Q: What does HSE06@PBE give for BiSbS2Te (P2/m, no. 10)?
A: The calculated energy gap is 1.30 eV.

Task: estimate the revTPSS result for the (100) surface plane of Al2InPAs2 (I-4m2, no. 119) (thickness t = 4.1 Å).
Answer: ionization potential (IP) 5.31 eV

Task: estimate the r²SCAN result for the (100) surface of LaCu2Sn2 (P4/nmm) (4.5 Å film) (remark: doubtful: it includes the strain energy of another functional's geometry).
Answer: surface formation energy 0.96 J m⁻²

Task: estimate the PBE+D3(BJ) result for VTiS4 (P2/m, no. 10).
Answer: formation energy -1.19 eV/atom

Q: What does GLLB-SC give for ZnSiCS (R3m, no. 160)?
A: The hole effective mass m_h* harmonically averaged over directions is 0.505 m_e.

Task: estimate the GGA-PBEsol result for a C_N center in ordered Sc0.5Al0.5N (R-3m, no. 166) (1 out of 14).
Answer: substitutional energy 4.26 eV

Task: estimate the GGA-PBEsol result for the (11-20) surface plane of GaIn4P3Sb2 (R3m, no. 160) (thickness t = 4.3 Å).
Answer: surface formation energy 0.38 J m⁻²

Task: estimate the PET-OMat-S (machine-learned potential) result for AlIn5As4P2 (Pmm2, no. 25).
Answer: polycrystalline P-wave velocity 4.370 km/s, polycrystalline shear wave velocity 2.450 km/s and θ_D^el 269.3 K

Q: What does GGA-PBEsol give for Nb2LiNaO6 (R3, no. 146)?
A: The unit cell dimension a is 5.335 Å and the unit cell dimension c is 13.80 Å.

Q: What does MACE-MPA-0 (machine-learned potential) give for AlPtLa2Si2 (Imm2, no. 44)?
A: The G_H is 44.48 GPa and the Young's modulus (Voigt–Reuss–Hill average) is 112.9 GPa.

Q: What does HSE06@PBE give for a P_O center (3-fold site) in ordered Sn0.5Si0.5O2 (Cmmm, no. 65) (1 out of 16)?
A: The calculated maximum bandgap in the neighbourhood of the Fermi energy is 1.756 eV, the calculated energy gap between occupied and unoccupied states is 1.756 eV, the total magnetization of the cell is 1 μ_B and the largest local spin magnetic moment μ_spin is 0.291 μ_B.

Q: What does revTPSS give for the (100) surface plane of HfSiSe (P4/nmm, no. 129) (thickness t = 7.2 Å) (remark: doubtful: the gap is so narrow that the bands may be crossed or inverted)?
A: The calculated E_g^dir is 0.112 eV.

Task: estimate the r²SCAN result for ordered In0.25Ga0.75N (P-43m, no. 215).
Answer: polycrystalline shear wave velocity 3.796 km/s and θ_D^el 544.8 K

Task: estimate the rSCAN result for Ga6AlScO12 (P1, no. 1).
Answer: calculated maximum bandgap in the neighbourhood of the Fermi energy 3.102 eV and calculated energy gap between occupied and unoccupied states 3.102 eV

Task: estimate the r²SCAN result for the (001) surface plane of TaYO4 (P21, no. 4) (thickness t = 16.1 Å) (remark: doubtful: it includes the strain energy of another functional's geometry).
Answer: surface formation energy 1.94 J m⁻²

Q: What does r2SCAN+D3(BJ)-ATM give for the (100) surface plane of GaCuS2 (Pmn21, no. 31) (thickness t = 3.8 Å)?
A: The E_vac − E_CBM is 3.93 eV.

Q: What does PBEsol+D3(BJ) give for MgZn3O4 (P3m1)?
A: The calculated energy gap is 1.09 eV.
As measured, Mg0.25Zn0.75O (alloy, wurtzite, P63mc) has a band gap of 3.8 eV (film, 300 K, optical absorption).

Q: What does GGA-PBEsol give for the (101) surface plane of Mn2LaGe2 (I4/mmm, no. 139) (thickness t = 3.8 Å)?
A: The D(E) averaged from about 0.2 eV below to about 0.2 eV above E_F is 0.864 states/eV per atom, the DOS spin polarization near E_F is -11.18 % and the largest local spin magnetic moment μ_spin is 2.986 μ_B.

Q: What does PET-OMat-S (machine-learned potential) give for Ni3Fe2Mn (P2/m, no. 10)?
A: The bulk elastic modulus is 119 GPa.

Q: What does r²SCAN give for hexagonal CrSi2?
A: The average volume per atom is 11.6 Å3/atom.
In the lab, it shows a volume of 12.02 Å³/atom (diffraction).

Q: What does GGA-PBE give for a neutral Al vacancy in RhCuAl2 (P4/mmm) (32-atom cell, from the pure elements)?
A: The ΔE_f is 1.71 eV.

Task: estimate the GGA-PBEsol result for AlBN2 (Pmc21).
Answer: formation energy -1.16 eV/atom

Task: estimate the DFT-LDA result for the (001) surface plane of ReSTe (F-43m, no. 216) (thickness t = 5.0 Å).
Answer: electron work function 4.95 eV

Q: What does PBE+D3(BJ) give for a 2D slab of SnTa2Se6 (C2/m, no. 12) (number of layers: 1)?
A: The average nearest-neighbor distance ⟨d_NN⟩ is 2.640 Å, the height difference Δz between the highest and lowest atoms is 4.087 Å, the unit cell dimension a is 3.338 Å and the unit-cell parameter b is 21.00 Å.

Task: estimate the vdW-DF-cx result for the (111) surface of Ti (Fm-3m) (9.5 Å film).
Answer: calculated energy gap 0.00 eV
In the lab, bulk Ti (P63/mmc) shows a band gap of 0 eV (a metal, no gap).

Task: estimate the MACE-MPA-0 (machine-learned potential) result for a neutral Ta_Si center (10-fold site) in Ta5Si3 (Fmmm, no. 69) (32-site supercell, μ_Si at the Si-rich limit).
Answer: ΔE_f 3.93 eV

Task: estimate the GGA-PBE result for a Cd_In center (next to 4 P) in Ga2In2P3As (R3m, no. 160) (1 out of 8) (remark: doubtful: it includes the strain energy of another functional's geometry).
Answer: substitutional energy 0.73 eV

Task: estimate the r2SCAN+rVV10 result for Ba3Al3SiGe2 (R32) (remark: doubtful: it includes the strain energy of another functional's geometry).
Answer: energy of mixing ΔE_mix (reference states: BaAlGe and BaAlSi, both in space group P-6m2) -0.400 meV atom⁻¹

Task: estimate the GGA-PBEsol result for RhTe (P63/mmc).
Answer: D(E) averaged from about 0.4 eV below to about 0.4 eV above E_F 0.635 states/eV per atom

Q: What does GGA-PBE give for the (10-11) surface plane of Co6TiGe6 (P6/mmm, no. 191) (thickness t = 7.6 Å)?
A: The surface formation energy is 1.48 J m⁻².

Q: What does rev-vdW-DF2 give for BiNbCl (P3m1, no. 156)?
A: The calculated energy gap is 0.00 eV.

Task: estimate the r2SCAN+rVV10 result for the (0001) surface of hexagonal La2O3 (P-3m1) (18.6 Å film).
Answer: ionization potential (IP) 5.80 eV